First-principles data

With DFT (PBEsol), we obtain for Ca2TiSnO6 (space group P4mm) a volume of 12.5 Å³ per atom.
With PET-OMat-S (machine-learned potential), we obtain for SnSi$_{11}$ (space group No. 146) a volume of 21.5 Å³ per atom.
With BLYP, we obtain for Hf3ZrO8 (space group Amm2) a volume of 11.9 Å³ per atom.
With DFT (PBEsol), we obtain for CoCuGa$_6$ (space group No. 187) a volume of 15.2 Å³ per atom.
With SevenNet-l3i5 (machine-learned potential), we obtain for CaMg4Sc (space group R3m) a volume of 26.0 Å³ per atom.
With DFT (PBEsol), we obtain for NbZrSi$_2$O$_8$ (space group No. 119) a volume of 10.7 Å³ per atom.
With PBE+U, we obtain for Eu$_6$Os$_8$Zn$_{15}$ (space group No. 225) a volume of 18.7 Å³ per atom.
Calculations on CaSn$_3$Se$_2$S$_2$ (space group No. 123) (+2% biaxial strain in the (001) plane) with DFT-LDA yield a volume of 25.1 Å³ per atom.
Calculations on WGeSi (space group No. 107) (at 3 GPa) with PET-OMat-S (machine-learned potential) yield a volume of 14.3 Å³ per atom.
With SevenNet-0 (machine-learned potential), we obtain for AuBi2 (space group Fm-3m) a volume of 29.5 Å³ per atom.
With PET-OMat-S (machine-learned potential), we obtain for Ta$_2$NbGe$_3$Si$_3$ (space group No. 5) (+1% uniaxial strain along [100]) a volume of 15.7 Å³ per atom.
Calculations on TiGe$_3$O$_6$ (space group No. 123) with DFT-LDA yield a volume of 10.6 Å³ per atom.
Calculations on PtPd$_2$ (space group No. 139) (+2% uniaxial strain along [100]) with SevenNet-0 (machine-learned potential) yield a volume of 15.6 Å³ per atom.
Calculations on KNa3Ga6 (space group I4mm) with PET-MAD-S 1.6 (machine-learned potential) yield a volume of 24.2 Å³ per atom.
Calculations on ZrSnSe$_4$ (space group No. 164) (+2% biaxial strain in the (0001) plane) with PBE+D3(BJ) yield a volume of 25.6 Å³ per atom.
With DFT (PBEsol), we obtain for cubic Laves phase CaPd$_2$ a volume of 18.3 Å³ per atom.
Calculations on In$_2$GaAlS$_6$ (space group No. 187) with PET-MAD-S 1.6+D3(BJ) (machine-learned potential) yield a volume of 20.6 Å³ per atom.
Calculations on AlBP$_2$ (space group No. 187) with PBE+D3(BJ) yield a volume of 19.5 Å³ per atom.
Calculations on Cs$_4$ZnCl$_6$ (space group No. 229) (+3% uniaxial strain along [001]) with PET-OMat-S (machine-learned potential) yield a volume of 44.0 Å³ per atom.
With DFT-LDA, we obtain for ordered Mo$_{0.25}$W$_{0.75}$S$_2$ (space group No. 160) a volume of 16.8 Å³ per atom.
With revPBE, we obtain for ordered GaP$_{0.625}$As$_{0.375}$ (space group No. 6) (+0.5% biaxial strain in the (100) plane) a volume of 22.8 Å³ per atom.
Calculations on HMnO2 (space group I4/m) with DFT (PBEsol) yield a volume of 10.6 Å³ per atom. As measured, HMnO2 (Pnma) has a volume of 8.72 Å³/atom (diffraction).
Calculations on 6H-carborundum (space group No. 186) (at 12 GPa, started as P63mc (form 2)) with non-SCC DFTB (tight binding) yield a volume of 10.0 Å³ per atom. In the lab, SiC (6-layer polytype, P63mc) at ambient pressure shows a volume of 10.36 Å³/atom (diffraction).
Calculations on Li$_2$MnCoP$_2$ (space group No. 115) (+1% biaxial strain in the (001) plane) with r²SCAN+rVV10 yield a volume of 13.3 Å³ per atom.
Calculations on TiMoCoAu (space group No. 99) with PET-OMAD-S (machine-learned potential) yield a volume of 14.4 Å³ per atom.
With DFT (PBE), we obtain for SbBP$_2$ (space group No. 156) a volume of 19.8 Å³ per atom.
Calculations on Ca$_3$ZnO$_4$ (space group No. 123) with SevenNet-l3i5 (machine-learned potential) yield a volume of 13.2 Å³ per atom.
Calculations on Tc4Mn3B3 (space group Cmc21) with DFT (PBE) yield a volume of 10.9 Å³ per atom.
With CHGNet 0.3.0 (machine-learned potential), we obtain for CdO (space group Fm-3m) a volume of 13.6 Å³ per atom. As measured, CdO (Fm-3m) has a volume of 12.94 Å³/atom (diffraction).
With PBE+D3(BJ), we obtain for ordered WS$_{0.5}$Se$_{1.5}$ (space group No. 156) a volume of 19.2 Å³ per atom.
With revPBE, we obtain for LiZn (space group No. 221) a volume of 14.6 Å³ per atom. Experiment gives LiZn (Fd-3m) a volume of 15.14 Å³/atom (diffraction).
Calculations on ordered Nb$_{0.5}$Ta$_{0.5}$C (space group No. 123) with LAK yield a volume of 11.4 Å³ per atom.